Calculated properties

DFT-HSE06 gives Cu2ZnSiS3Te (space group Cc) a computed energy band gap of 1.10 eV.
TASK gives V2Pd5 (space group C2/c) a computed energy band gap of 0.00 eV.
SCAN predicts that the (100) facet of Au1 Li1 S2 (space group C2/m) (13.4 Å thick) has an electron affinity χ of 5.41 eV.
DFT-HSE06 gives a slab model of the (110) surface of Al4 Co1 Ir5 (thickness ≈ 8 Å, Rh substituted for the outermost Co) a WF of 5.04 eV.
HISS predicts that a 2D form of orthorhombic SiP2 (space group Pnma) (3-layer) has a computed energy band gap of 2.34 eV. Measurements on bulk SiP2 (Pnma) find an optical gap of 2.06 eV (5.5 K, A-exciton photoluminescence).
MEAM (force field) gives the (001) facet of Pt1 V2 (space group Fmmm) (17.6 Å thick) a specific surface energy of 2.41 J m-2.
HISS predicts that the (110) facet of Ag1 Ca4 Cu1 N2 (space group Amm2) (5.7 Å thick) (remark: doubtful: it includes the strain energy of another functional's geometry) has a specific surface energy of 1.02 J m-2.
DFT-r2SCAN gives a neutral C vacancy (VC) in C1 N2 Zr3 (space group P-6m2) (vs. pure elements, 36 atoms/cell) a formation energy of 1.14 eV.
DFT-PBEsol predicts that Ag2 Ge1 Mg1 Te4 (space group I-42m) has a formation energy per atom of -0.21 eV atom⁻¹.
OFR2 predicts that a neutral H interstitial in MnS2 (space group Pm) (24-atom cell) has a density of states within about 0.4 eV of the Fermi energy of 0.305 states/eV per atom, a spin polarization near the Fermi level of 16.42 %, a total magnetization of the cell of 0.940 μB and a largest local magnetic moment (spin contribution) of 2.769 μB.
SOGGA predicts that Tl3SbAs2Te6 (space group C2/m) has a computed energy band gap of 0.00 eV.
r2SCAN+D3(BJ) gives a neutral Pt vacancy (VPt) (site 2 of 7) in Ge2 Pd1 Pt7 Si6 (space group Pm) (supercell size: 32 atoms) a density of states within about 0.4 eV of the Fermi energy of 0.236 states/eV per atom.
DFT-HSE06 gives Rh replacing Sr (RhSr) in Cu1 O3 Sr2 (space group Immm) (substitution level 1/10) (remark: doubtful: the cell isn't fully relaxed) a density of states within about 0.4 eV of the Fermi energy of 0.000 states/eV per atom, a total magnetization of the cell of 0.000 μB and a largest local magnetic moment (spin contribution) of 0.706 μB.
DFT (LDA) predicts that In1 Pt1 Rh2 (space group P4/mmm) has a density of states within about 0.4 eV of the Fermi energy of 0.962 states/eV per atom.
DFT-PBEsol gives Al replacing vanadium (Al_V) in A15 V3Au (substitution level 1/24) an energy of substitution of -0.60 eV.
HSE03 gives Cd replacing Al (CdAl) (site 1 of 5) in Al5 Ga3 N7 P1 (space group P3m1) (substitution level 1/15) (remark: doubtful) a total magnetization of the cell of 0.000 μB and a largest local magnetic moment (spin contribution) of 0.000 μB.